{"formula": "TiSnS4", "case": "sheet", "xc": "PBEsol", "density of states N(E) averaged over approximately EF ± 0.2 eV [states/eV per atom]": 0.144}
{"formula": "FeSiAs", "sg": "F-43m", "xc": "LDA", "density of states N(E) averaged over approximately EF ± 0.2 eV [states/eV per atom]": 0.677, "average Fermi velocity [10⁵ m/s]": 3.885}
{"formula": "La2Ag4MgIn", "sg": "P4/mmm", "xc": "r2SCAN+rVV10", "density of states N(E) averaged over approximately EF ± 0.2 eV [states/eV per atom]": 0.681}
{"formula": "CoCu2", "sg": "I4/mmm", "case": "+2% biaxial strain in the (110) plane, other dimensions held", "xc": "PBEsol", "density of states N(E) averaged over approximately EF ± 0.2 eV [states/eV per atom]": 0.831, "average Fermi velocity [10⁵ m/s]": 3.546, "degree of spin polarisation around EF [%]": -62.25, "largest local magnetic moment (spin contribution) [μB]": 1.640, "strain-induced change in total energy [meV/atom]": 8.283, "average of the two in-plane principal stresses (tension taken as positive) [GPa]": 6.916}
{"formula": "TiVS4", "sg": "P-3m1", "case": "same cell size and shape as TiSnS4", "xc": "PBE", "remark": "doubtful", "density of states N(E) averaged over approximately EF ± 0.2 eV [states/eV per atom]": 0.391, "degree of spin polarisation around EF [%]": 81.82}
{"formula": "AgAlOSe", "sg": "Pmm2", "case": "at 1.5 gigapascals", "xc": "revPBE+D3(BJ)", "remark": "doubtful", "density of states N(E) averaged over approximately EF ± 0.2 eV [states/eV per atom]": 0.299}
{"formula": "PdNiAu2Sn4", "sg": "P-3m1", "case": "under biaxial strain of +2.4% in the (0001) plane", "xc": "LDA (VWN)", "density of states N(E) averaged over approximately EF ± 0.2 eV [states/eV per atom]": 0.464}
{"formula": "TiVSiGe", "sg": "Pm", "case": "under biaxial strain of +1.6% in the (010) plane", "xc": "PBEsol", "density of states N(E) averaged over approximately EF ± 0.2 eV [states/eV per atom]": 0.634, "average Fermi velocity [10⁵ m/s]": 3.381, "strain-induced change in total energy [meV/atom]": 3.424, "average of the two in-plane principal stresses (tension taken as positive) [GPa]": 2.388}
{"formula": "Ta2NbP3", "sg": "P-62m", "xc": "rSCAN", "density of states N(E) averaged over approximately EF ± 0.2 eV [states/eV per atom]": 0.337}
{"formula": "CaMnBi2", "sg": "P4/nmm", "case": "under +1.5% shear between [110] and [001]", "xc": "PW91", "remark": "not the ground state", "density of states N(E) averaged over approximately EF ± 0.2 eV [states/eV per atom]": 0.694, "degree of spin polarisation around EF [%]": -24.92, "largest local magnetic moment (spin contribution) [μB]": 4.059, "strain-induced change in total energy [meV/atom]": 0.387, "shearing stress [GPa]": 0.293, "observed": "unstrained CaMnBi2 (P4/nmm): ordered moment = 3.73 μB (for Mn, 10 K, neutron powder diffraction)"}
{"formula": "Hf5NbC4", "sg": "P-3m1", "xc": "PBEsol", "remark": "doubtful: the k-mesh, or the interpolation on it, may be too coarse", "density of states N(E) averaged over approximately EF ± 0.2 eV [states/eV per atom]": 0.325}
{"formula": "MgBi", "sg": "P-6m2", "case": "under biaxial strain of -1% in the (0001) plane", "xc": "RPBE", "density of states N(E) averaged over approximately EF ± 0.2 eV [states/eV per atom]": 0.518, "average Fermi velocity [10⁵ m/s]": 10.38}
{"formula": "FeCo2CSn", "sg": "P4/mmm", "case": "+1.5% biaxial strain in the (001) plane", "xc": "WC", "density of states N(E) averaged over approximately EF ± 0.2 eV [states/eV per atom]": 0.897, "degree of spin polarisation around EF [%]": 1.41, "largest local magnetic moment (spin contribution) [μB]": 0.849}
{"formula": "fcc Cs", "xc": "rSCAN", "density of states N(E) averaged over approximately EF ± 0.2 eV [states/eV per atom]": 1.203, "average Fermi velocity [10⁵ m/s]": 5.876}
{"formula": "TiWAl6", "sg": "P4/mmm", "xc": "WC", "density of states N(E) averaged over approximately EF ± 0.2 eV [states/eV per atom]": 0.355}
{"formula": "In4Te2SeS", "sg": "I-4m2", "xc": "PBEsol", "density of states N(E) averaged over approximately EF ± 0.2 eV [states/eV per atom]": 0.421}
{"formula": "CoPdGeSi", "sg": "Pm", "xc": "rev-vdW-DF2", "density of states N(E) averaged over approximately EF ± 0.2 eV [states/eV per atom]": 0.292}
{"formula": "Ru5Ir", "sg": "P-6m2", "case": "+1.6% uniaxial strain along [1-100]", "xc": "PBEsol", "remark": "doubtful: the k-mesh, or the interpolation on it, may be too coarse", "density of states N(E) averaged over approximately EF ± 0.2 eV [states/eV per atom]": 0.811}
{"formula": "C15 NaAu2", "xc": "vdW-DF-cx", "density of states N(E) averaged over approximately EF ± 0.2 eV [states/eV per atom]": 0.232}
{"formula": "NiZnSb", "sg": "F-43m", "xc": "rSCAN", "density of states N(E) averaged over approximately EF ± 0.2 eV [states/eV per atom]": 0.352, "average Fermi velocity [10⁵ m/s]": 9.061}
{"formula": "TaInS2", "sg": "P-6m2", "case": "+1% uniaxial strain along [1-100]", "xc": "PBEsol", "density of states N(E) averaged over approximately EF ± 0.2 eV [states/eV per atom]": 0.314, "average Fermi velocity [10⁵ m/s]": 5.027, "strain-induced change in total energy [meV/atom]": 0.792, "uniaxial stress (+ tensile, − compressive) [GPa]": 1.445}
{"formula": "FeI2", "case": "2D slab", "xc": "PW91", "density of states N(E) averaged over approximately EF ± 0.2 eV [states/eV per atom]": 1.078, "degree of spin polarisation around EF [%]": -99.81, "largest local magnetic moment (spin contribution) [μB]": 3.305}
{"formula": "ZrTiGe2", "sg": "Amm2", "xc": "AM05", "density of states N(E) averaged over approximately EF ± 0.2 eV [states/eV per atom]": 0.423}
{"formula": "MoReSe4", "case": "2D slab, in-plane strain: +1.5%, biaxial", "xc": "PBEsol", "density of states N(E) averaged over approximately EF ± 0.2 eV [states/eV per atom]": 0.478, "strain-induced change in total energy [meV/atom]": 4.747, "average in-plane stress (tensile positive) [N/m]": 1.574}
{"formula": "MnFe3", "sg": "C2/m", "case": "-0.75% uniaxial strain along [100]", "xc": "LDA", "density of states N(E) averaged over approximately EF ± 0.2 eV [states/eV per atom]": 1.627, "average Fermi velocity [10⁵ m/s]": 2.949, "strain-induced change in total energy [meV/atom]": 1.042, "uniaxial stress (+ tensile, − compressive) [GPa]": -4.466}
{"formula": "Nd2ZnO4", "sg": "I4/mmm", "xc": "PBE", "remark": "doubtful", "density of states N(E) averaged over approximately EF ± 0.2 eV [states/eV per atom]": 0.256, "degree of spin polarisation around EF [%]": 81.68}
{"formula": "HfZrN2", "sg": "P-3m1", "xc": "r²SCAN", "remark": "doubtful", "density of states N(E) averaged over approximately EF ± 0.2 eV [states/eV per atom]": 0.281}
{"formula": "CoGeH3", "sg": "Cmcm", "case": "at 4 GPa", "xc": "rVV10", "density of states N(E) averaged over approximately EF ± 0.2 eV [states/eV per atom]": 0.378}
{"formula": "Co4HfZrSi4", "sg": "Cmmm", "case": "under biaxial strain of +3% in the (001) plane", "xc": "r²SCAN", "density of states N(E) averaged over approximately EF ± 0.2 eV [states/eV per atom]": 0.470, "strain-induced change in total energy [meV/atom]": 30.09, "average of the two in-plane principal stresses (tension taken as positive) [GPa]": 11.72}
{"formula": "SnBiBr", "sg": "P3m1", "xc": "r2SCAN+D3(BJ)", "remark": "doubtful", "density of states N(E) averaged over approximately EF ± 0.2 eV [states/eV per atom]": 0.270}
{"formula": "TiTaCo6", "sg": "P4/mmm", "xc": "PBE", "density of states N(E) averaged over approximately EF ± 0.2 eV [states/eV per atom]": 1.207}
{"formula": "AuGaO2", "sg": "P6_3/mmc", "xc": "PW91", "remark": "doubtful", "density of states N(E) averaged over approximately EF ± 0.2 eV [states/eV per atom]": 0.051}